First-principles data

fcc nickel, magnetic moments reversed on every other (001) plane / PBE / largest spin moment on one atom: 0.148 μB / energy relative to the ferromagnetic start: 55.91 meV per Ni atom; vs lab value: Ni (Fm-3m): ordered moment = 0.6 μB (for Ni, reduced to saturation at 0 K)
WMn2P12 (space group C2/c) / PBE / largest spin moment on one atom: 0.000 μB
TiMo2ReS8 (space group P3m1) / LDA / largest spin moment on one atom: 0.001 μB
CdNiCl4 (space group C2/m) / LDA+U / largest spin moment on one atom: 1.677 μB
VOBrI, sheet / HSE06 / largest spin moment on one atom: 1.163 μB
lanthanum titanium trioxide (LaTiO3) (space group P-3m1) / PBEsol / largest spin moment on one atom: 0.097 μB; vs lab value: LaTiO3 (orthorhombic perovskite, GdFeO3-type, Pnma): ordered moment = 0.57 μB (for Ti, neutron powder diffraction)
MnFeP2S6, 2D sheet / r2SCAN / largest spin moment on one atom: 4.353 μB
KNiGa3O6 (space group P-1) / PBE+U / largest spin moment on one atom: 1.800 μB
lithium chromium titanate (LiCrTiO4) (space group Imma) / PBE+U / largest spin moment on one atom: 2.900 μB
VNi2AlO6 (space group R3) / PBE / largest spin moment on one atom: 1.476 μB
CaNi2As2O8 (space group R-3) / r2SCAN / largest spin moment on one atom: 1.690 μB
Ba2MnZn2F10 (space group C2/m) / PBE+U / largest spin moment on one atom: 4.670 μB
HfVO4 (space group P-4m2), P = 20 GPa / rSCAN / largest spin moment on one atom: 1.083 μB
manganese(II) bromide (MnBr2), 2D sheet / revPBE (remark: not the ground state) / largest spin moment on one atom: 4.463 μB
cubic copper chromite / WC / largest spin moment on one atom: 2.533 μB; vs lab value: CuCr2O4 (Fddd): ordered moment = 2.61 μB (for Cr, 2 K, neutron powder diffraction)
Cs4MnAs2Cl12 (space group R-3m), ε_[1-100] = +1.5%, uniaxial / PBE / largest spin moment on one atom: 4.223 μB
Cu2NiTe3 (space group P-6m2) / PBEsol / largest spin moment on one atom: 0.000 μB
cesium nickel chloride (CsNiCl3) (space group P6_3/mmc), ε_[0001] = +2.4%, uniaxial / vdW-DF-cx / largest spin moment on one atom: 1.427 μB / energy relative to the unstrained cell: 2.584 meV/atom / uniaxial stress, positive in tension: 1.357 GPa; vs lab value: unstrained CsNiCl3 (P63/mmc): ordered moment = 0.9 μB (for Ni, neutron diffraction)
MgEu2Ru2 (space group P4/mbm) / PBE+U / largest spin moment on one atom: 6.740 μB
SrMn2F10 (space group Pc) / PBE+U / largest spin moment on one atom: 2.920 μB
La2FeAlO6 (space group R-3) / r2SCAN (remark: not the ground state) / largest spin moment on one atom: 4.105 μB
GaFe3O6 (space group R3), with the lattice vectors of InFe3O6 / PBEsol / largest spin moment on one atom: 3.593 μB
SrMn2As2 (space group P-3m1), ferromagnetic order / HSE03 / largest spin moment on one atom: 4.114 μB; vs lab value: SrMn2As2 (trigonal CaAl2Si2-type, P-3m1): ordered moment = 3.6 μB (for Mn, neutron diffraction)
Na2FeO3 (space group Cmc2_1) / PBEsol / largest spin moment on one atom: 2.605 μB